First-principles data

Experimentally, Ga0.25Al0.75N (alloy, P63mc) has a band gap of 5.2 eV (film, doped, 295 K, photoluminescence). We ran BLYP+D3(BJ) on ordered Ga0.25Al0.75N [R-3m] (uniaxial strain ∥ [1-100]: -0.75%) and found that its calculated smallest direct gap is 3.894 eV.

When Sc5InGaN7 [R3m] is calculated with DFT-HSE06, the calculated smallest direct gap is 2.574 eV and the hole mass (harmonic mean over directions) is 0.627 m_e.

We ran HSE12 on ordered In0.5Ga0.5P0.5Sb0.5 [Pmm2] and found that its calculated smallest direct gap is 0.569 eV.

When AlNbO4 [F-43m] is calculated with WC, the calculated smallest direct gap is 5.295 eV.